Li2MgCl4 [Imma, no. 74] | HSE06 | theoretical minimum vertical gap between the valence and conduction bands 6.87 eV
KMgBi [P4/nmm, no. 129] | HSE06 | theoretical minimum vertical gap between the valence and conduction bands 0.98 eV [experiment: band gap 0.02 eV (single crystal, 5.2 K, scanning tunnelling spectroscopy)]
Pa2O4S [R-3m, no. 166] | HSE06 | theoretical minimum vertical gap between the valence and conduction bands 3.57 eV
AsS3 [P6, no. 168] | HSE06 | theoretical minimum vertical gap between the valence and conduction bands 2.47 eV
LiBF4 [P31] | HSE06 | theoretical minimum vertical gap between the valence and conduction bands 10.35 eV
BiTeCl [P6_3mc, no. 186] | r2SCAN+D4 | theoretical minimum vertical gap between the valence and conduction bands 1.58 eV [experiment: band gap 0.7 eV (polar hexagonal layered, optical spectroscopy)]
NaMgP [P63/mmc] | HSE06 | theoretical minimum vertical gap between the valence and conduction bands 1.95 eV | volumetric mass density 2.05 g/cm³ | energy above the lowest-energy combination of other phases 134 meV per atom
Ba2ScVO6 [R-3m] | HSE06 | theoretical minimum vertical gap between the valence and conduction bands 2.76 eV
Ag2WS4 [I-42m, no. 121] | HSE06 | theoretical minimum vertical gap between the valence and conduction bands 2.49 eV
Lu3O4Cl [R-3m, no. 166] | HSE06 | theoretical minimum vertical gap between the valence and conduction bands 5.76 eV
SrZnH4 [P2_1/m, no. 11] | PBEsol | theoretical minimum vertical gap between the valence and conduction bands 2.51 eV
MnS [P4/nmm, no. 129] | r2SCAN+rVV10 | theoretical minimum vertical gap between the valence and conduction bands 2.19 eV